Formula & Symmetry & System & Functional & Volume [Å³ per atom] & experiment \\
\hline
hcp Ni & P63/mmc & +1.5% biaxial strain in the (0001) plane & PBEsol & 11 & unstrained Ni (Fm-3m): volume = 10.94 Å³/atom (293 K, diffraction) \\
HgPbSSe & P3m1 & - & PBEsol & 32 & - \\
TaNbO$_{5}$ & I4mm & - & PBE & 19 & - \\
AuCrO$_{2}$ & C2/m & - & PBEsol & 12 & - \\
LaSbTi$_{2}$O$_{6}$ & R3 & - & PET-OMat-S (machine-learned potential) & 13 & - \\
Al4N3P & P-6m2 & - & PBE+D3(BJ) & 17 & - \\
CuAu-type InGaAs$_{2}$ & - & at 4.5 GPa & LDA & 23 & - \\
PbMgSSe & P4/mmm & - & r²SCAN & 24 & - \\